Simulation summary

Mg4As2Te (P-6m2) was studied in HSE06+D3(BJ)-ATM, where its computed smallest direct gap equals 1.617 eV. Within DFT (PBEsol), GaAlN2 (P3m1) (+2% biaxial strain in (11-20), no Poisson relaxation) is found to have a computed smallest direct gap of 2.451 eV. Al2PAs (Cc) was studied in PBE+D3(BJ), where its computed smallest direct gap equals 1.474 eV. In the lab, unstrained GeO2 (rutile, P42/mnm) shows a band gap of 4.68 eV. Within HSE06@PBE, rutile germanium dioxide (P4_2/mnm) ([001] axis strained uniaxially by +0.75%) is found to have a computed smallest direct gap of 3.335 eV. Measurements on CaTiO3 (orthorhombic perovskite, Pnma) at ambient pressure find a smallest direct gap of 3.5 eV (Gamma-Gamma, approximate). cubic perovskite calcium titanate (at a pressure of 3 GPa) was studied in GW (G₀W₀@PBE), where its computed smallest direct gap equals 3.904 eV. Within DFT (LDA), MgSnS2 (P4/nmm) is found to have a computed smallest direct gap of 0.973 eV. Experiment gives unstrained LiCl (Fm-3m) a band gap of 9.4 eV. wurtzite lithium chloride (+1.5% shear, axes [0001] and [11-20]) was studied in DFT (PBEsol), where its computed smallest direct gap equals 5.843 eV. Within hybrid DFT (HSE06), an isolated sheet of Bi4O3Te3 is found to have a computed smallest direct gap of 1.093 eV. ZrHfO4 (P-4m2) (on the lattice of ZrTiO4) was studied in GW (G₀W₀@PBE), where its computed smallest direct gap equals 6.119 eV. Within DFT (PBE), Mg3GaAlO6 (R3m) (+1.5% strain along [0001], no Poisson relaxation) is found to have a computed smallest direct gap of 2.866 eV. Ga2Al2SbAs3 (Fmm2) was studied in GW (G₀W₀@PBEsol), where its computed smallest direct gap equals 1.316 eV. SiZrO4 (I-4m2) (-2.4% (001) biaxial strain) was studied in GW (G₀W₀@PBE), where its computed smallest direct gap equals 5.238 eV. Within DFT (PBEsol), ScInN2 (P4/mmm) ([001] axis strained uniaxially by +1%) is found to have a computed smallest direct gap of 0.676 eV. ferrotapiolite (iron(II) tantalate) (without spin polarization) was studied in hybrid DFT (HSE06), where its computed smallest direct gap equals 2.242 eV. When unstrained AgAsS2 (phase not stated) is measured, the smallest direct gap is 2.14 eV (293 K, photoconductivity spectral maximum). trechmannite (AgAsS2) (-1% (0001) biaxial strain) was studied in DFT (PBEsol), where its computed smallest direct gap equals 1.188 eV. Within PBE0@PBE, In5Al3P7As (Cm) (-1.5% (001) biaxial strain) is found to have a computed smallest direct gap of 2.671 eV. InAlO3 (P63/mmc) (+1% biaxial strain in the (0001) plane) was studied in HSE06@PBE, where its computed smallest direct gap equals 4.236 eV. Sn3Si5 (Cmm2) ([100] axis strained uniaxially by +2%) was studied in hybrid DFT (HSE06), where its computed smallest direct gap equals 0.413 eV. Within DFT (r2SCAN), Ca3AsCl3 (Pm-3m) is found to have a computed smallest direct gap of 2.185 eV. Within DFT (PBEsol), spinel cadmium indate (-3% (110) biaxial strain) is found to have a computed smallest direct gap of 1.044 eV. SnC3 (P-4m2) (+1.6% uniaxial strain along [001], other dimensions held) was studied in PBE0@PBE, where its computed smallest direct gap equals 2.181 eV. In experiments on unstrained NaBr (Fm-3m), the band gap is 7.1 eV. NaCl-type sodium bromide (-2.4% (001) biaxial strain) was studied in DFT (PBEsol), where its computed smallest direct gap equals 4.149 eV. Ge2As2Te5 (P-3m1) was studied in HSE06@PBE, where its computed smallest direct gap equals 0.576 eV. Within DFT (PBEsol), Sc3In2N5 (R-3m) (+2.4% biaxial strain in the (0001) plane, other dimensions held) is found to have a computed smallest direct gap of 1.911 eV. Within HSE06@PBE, thortveitite-type indium disilicate (-1.5% (100) biaxial strain) is found to have a computed smallest direct gap of 5.041 eV. Within HSE06@PBE, MgCdSe2 (P3m1) is found to have a computed smallest direct gap of 2.338 eV. BeBrCl (Pbam) (-3% uniaxial strain along [001]) was studied in HSE06@PBE, where its computed smallest direct gap equals 7.145 eV. B2NP (R3m) (+3% biaxial strain in (0001), no Poisson relaxation) was studied in HSE06@PBE, where its computed smallest direct gap equals 2.052 eV. Within DFT (PBEsol), BeTe3 (P-42_1m) is found to have a computed smallest direct gap of 0.626 eV. Ga2SeS (P3m1) was studied in PBE+D3, where its computed smallest direct gap equals 1.055 eV. An isolated sheet of HfSnSe2S2 (uniaxial ΔL/L0 = -0.8% along the in-plane direction orthogonal to a shortest lattice vector) was studied in hybrid DFT (HSE06), where its computed smallest direct gap equals 1.090 eV. Within DFT (PBE), Sc5BN6 (P3m1) is found to have a computed smallest direct gap of 1.963 eV.